First-principles data

Within DFT (r2SCAN), Al1 I8 Li1 Si1 [P213] is found to have a mass density of 3.68 g/cm³, an energy relative to competing phases of 30 meV atom⁻¹ and a cohesive energy Ec of 2.52 eV atom⁻¹.

Al2 Co1 Ni2 Zn1 [P4/mmm] was studied in DFT (r2SCAN), where its formation energy from the elements equals -0.48 eV atom⁻¹.

C2 Co1 N2 Rb1 [Amm2] was studied in DFT (r2SCAN), where its formation energy from the elements equals -0.17 eV atom⁻¹.

Fe3 Mn3 Si2 [I213] was studied in DFT (PBE), where its formation energy from the elements equals -0.24 eV atom⁻¹.

Within r2SCAN+U+rVV10, Fe5O3Br9 [Cm] is found to have a calculated minimum direct energy gap of 1.95 eV.

Within DFT (PBE), Cr1 Nb1 O6 V1 [P312] is found to have a mass density of 5.12 g/cm³, an energy relative to competing phases of 113 meV atom⁻¹, a cohesive energy Ec of 6.18 eV atom⁻¹ and a density of states at the Fermi energy of 0.34 per eV per atom.

Within r2SCAN+rVV10, Be3 Mo4 S11 [P-6] is found to have a volume per atom of 18.9 Å3/atom.

Within DFT (r2SCAN), C36 Laves phase TiCr2 is found to have a mass density of 6.35 g/cm³, an energy relative to competing phases of 91 meV atom⁻¹, a cohesive energy Ec of 3.80 eV atom⁻¹ and a density of states at the Fermi energy of 0.52 per eV per atom.

Within HSE06+D3, dihafnium sulfide [P63/mmc] is found to have a mass density of 11.75 g/cm³ and an energy relative to competing phases of 137 meV atom⁻¹. In experiments on it, the density is 11 g/cm³ (x-ray).

Within r2SCAN+rVV10, potassium hexabromoselenate [P4/mnc] is found to have a volume per atom of 30.7 Å3/atom. When K2SeBr6 (Fm-3m) is measured, the volume is 30.91 Å³/atom (diffraction).

Within r2SCAN+U, Fe2 H1 Mo1 O6 [P1] is found to have a formation energy from the elements of -1.63 eV atom⁻¹.

Within DFT (r2SCAN), CsLaZnTe3 [Cmcm] is found to have a volume per atom of 39.7 Å3/atom. In experiments on it, the volume is 37.97 Å³/atom (153 K, diffraction).

H1 Mn1 O4 Sn1 [Cc] was studied in r2SCAN+rVV10, where its volume per atom equals 9.8 Å3/atom.

Within DFT (r2SCAN), Rh8 Zn1 [I4/mmm] is found to have a volume per atom of 13.8 Å3/atom.

Within r2SCAN+D4, thionyl chloride [Cm] is found to have a volume per atom of 24.6 Å3/atom.

Within DFT (r2SCAN), Heusler Co2HfSn is found to have a shear modulus G of 93 GPa and an E of 236 GPa.